DFT results

trigonal B₆N₃AsP₂ (P31m); mBJ (remark: doubtful); me*: 0.31 m_0
CaSiGe (R3m); DFT (r2SCAN); average volume per atom: 23.1 A^3/atom
Pt2NiCd (C2/m), (010) surface, 4.1 Å film; DFT (r2SCAN); N(E) within ~0.2 eV of EF: 1.666 states/eV per atom
NbMoN2 (P3m1), Se substituting for N (site 2 of 4), 6.25% Se; DFT (PBE); unit-cell parameter a: 2.939 angstrom; c: 11.65 angstrom; average distance from the dopant site to its 6 nearest neighbors: 2.419 angstrom; change in cell volume per atom: 4.324 %
SrPd4Pt (Cmmm); r2SCAN+rVV10 (remark: doubtful: it includes the strain energy of another functional's geometry); formation energy from the elements: -0.43 eV per atom
stishovite (silica), (110) slab, 15.0 Å thick; DFT (PBE); theoretical Eg^dir: 3.732 eV; vs measured: bulk SiO2 (P42/mnm): optical gap 8.75 eV (single crystal, 290 K, optical absorption threshold)
Al3InP2AsSb (Pm); DFT (PBEsol); average volume per atom: 24.3 A^3/atom
beta-MoSi2 (P6222), (0001) surface, 6.6 Å film; SCAN; work function φ: 4.18 eV; vs measured: MoSi2 (I4/mmm): work function 4.73 eV